{"formula": "cubic Al₂Ti(111) surface", "sg": "#225", "case": "t_film = 7.1 Å", "xc": "MACE-MPA-0 (machine-learned potential)", "remark": "doubtful: the cells may differ in a second way, such as a distortion that only some of them made, so their differences needn't come from the stated change", "surface energy per unit area [J/m²]": 0.70}
{"formula": "Li2ZrTeO6", "sg": "R3", "case": "neutral Li vacancy (site 1 of 2), 40-atom cell", "xc": "GGA-PBE", "cell spin magnetic moment [Bohr magnetons]": 1, "maximum atom-resolved spin moment [Bohr magnetons]": 0.099}
{"formula": "hexagonal Ta₅NbN₆(101̄0) surface", "sg": "#189", "case": "t_film = 4.5 Å", "xc": "GGA-PBEsol", "surface energy per unit area [J/m²]": 3.64}
{"formula": "monoclinic ordered PtSi₀.₂₅Ge₀.₇₅", "sg": "#6", "case": "neutral Pt vacancy (site 3 of 4), 32-site supercell", "xc": "GGA-PBEsol", "average outward movement of the atoms coordinating the defect site [Å]": -0.088, "displacement d_max of the most displaced host atom [Å]": 0.231}
{"formula": "rhombohedral ordered In₀.₅Ga₀.₅Se", "sg": "#160", "case": "nanosheet, 2-layer stack", "xc": "PBE+D3(BJ)", "nearest-neighbor distance averaged over all atoms [Å]": 2.572, "distance between the outermost atomic planes [Å]": 13.29, "mean interlayer d-spacing [Å]": 8.168}
{"formula": "trigonal CsRbPb₂Sn₂O₇", "sg": "#143", "xc": "HSE06@PBE", "calculated maximum bandgap in the neighbourhood of the Fermi energy [eV]": 4.000, "calculated HOMO-LUMO gap [eV]": 4.000}
{"formula": "CdHgZnS3", "sg": "P3m1", "case": "(11-20) surface, 6.0 Å film", "xc": "HSE06@PBE", "calculated minimum direct band gap [eV]": 2.554}
{"formula": "PdSe2", "sg": "Pa-3", "case": "(001) surface, 9.3 Å film", "xc": "GGA-PBE", "nearest-neighbor distance averaged over all atoms [Å]": 2.473, "slab thickness d between the centres of the outermost atoms [Å]": 7.883, "shortest interatomic distance [Å]": 2.401}
{"formula": "β-InGaO₃(100) surface", "case": "t_film = 12.7 Å", "xc": "PBE+D3(BJ)", "remark": "doubtful: it includes the strain energy of another functional's geometry", "surface energy per unit area [J/m²]": 0.72}
{"formula": "Al(110) surface", "case": "t_film = 9.9 Å", "xc": "GGA-PBE", "DOS within ~0.2 eV of EF [states/eV per atom]": 0.513}
{"formula": "D03 Fe₃Ni", "case": "neutral Fe vacancy (next to 4 Fe and 4 Ni), 32-atom host supercell, Fe-rich regime", "xc": "GGA-PBEsol", "formation energy E_f [eV]": 1.61}
{"formula": "monoclinic SnSi₅C₆", "sg": "#8", "xc": "PET-OMAD-S (machine-learned potential)", "enthalpy of formation [eV per atom]": -0.02}
{"formula": "orthorhombic PtSi(001) surface", "sg": "#62", "case": "t_film = 11.8 Å", "xc": "optB88-vdW", "electron work function [eV]": 4.87, "experimental value": "PtSi (Pnma): work function = 4.97 eV"}
{"formula": "monoclinic As₂SSe₂", "sg": "#8", "case": "nanosheet, 1-layer slab", "xc": "r2SCAN+D3(BJ)", "remark": "doubtful", "electron affinity [eV]": 4.23}
{"formula": "GaBi", "case": "(110) film, about 13 Å thick, with As for the outermost Bi", "xc": "GGA-PBEsol", "remark": "doubtful", "DOS within ~0.2 eV of EF [states/eV per atom]": 0.079}
{"formula": "hexagonal ZrWAlC", "sg": "#187", "xc": "r²SCAN", "lattice constant a [Å]": 3.149, "lattice parameter c [Å]": 13.96}
{"formula": "Heusler NbRu₂Al", "case": "neutral Nb-on-Ru antisite, 32-site supercell", "xc": "WC", "DOS within ~0.4 eV of EF [states/eV per atom]": 0.359}
{"formula": "hafnon (HfSiO₄)", "case": "(110) slab, t_film = 4.7 Å", "xc": "HSE06@PBE", "calculated minimum direct band gap [eV]": 5.787}
{"formula": "InGa2Al2As5", "sg": "R3m", "xc": "PET-MAD-S 1.6 (machine-learned potential)", "lowest ω_opt(Γ) (< 0 if imaginary) [cm-1]": 39.18}
{"formula": "rhombohedral CdZnSeTe", "sg": "#160", "case": "As-for-Se substitution, sublattice concentration 1/7", "xc": "GGA-PBE", "lattice constant a [Å]": 4.367, "lattice parameter c [Å]": 21.51, "⟨dNN⟩ (dopant site, 4-fold coordination) [Å]": 2.556, "change in average atomic volume [%]": -0.101}
{"formula": "wurtzite InP", "sg": "P63mc", "case": "(11-20) surface, 4.2 Å film", "xc": "GGA-PBE", "calculated energy gap [eV]": 2.05, "experimental value": "InP (P63mc): band gap = 1.42 eV (nanostructure, 300 K, photoluminescence)"}
{"formula": "trigonal ordered GaAs₀.₅Sb₀.₅", "sg": "#156", "xc": "GGA-PBE", "lattice constant a [Å]": 4.227, "lattice parameter c [Å]": 6.966, "density [g/cm³]": 5.179, "nearest-neighbor distance averaged over all atoms [Å]": 2.553, "shortest interatomic distance [Å]": 2.509}
{"formula": "rhombohedral CdCl₂", "sg": "#166", "case": "nanosheet, 2-layer stack", "xc": "PBE+D3(BJ)", "VBM depth below vacuum [eV]": 7.98}
{"formula": "half-Heusler NiMnSb", "sg": "#216", "xc": "r²SCAN", "DOS within ~0.4 eV of EF [states/eV per atom]": 0.275, "near-EF spin polarization [%]": 65.32, "maximum atom-resolved spin moment [Bohr magnetons]": 3.896, "experimental value": "ordered moment = 3.85 μB (for Mn, XMCD sum rules)"}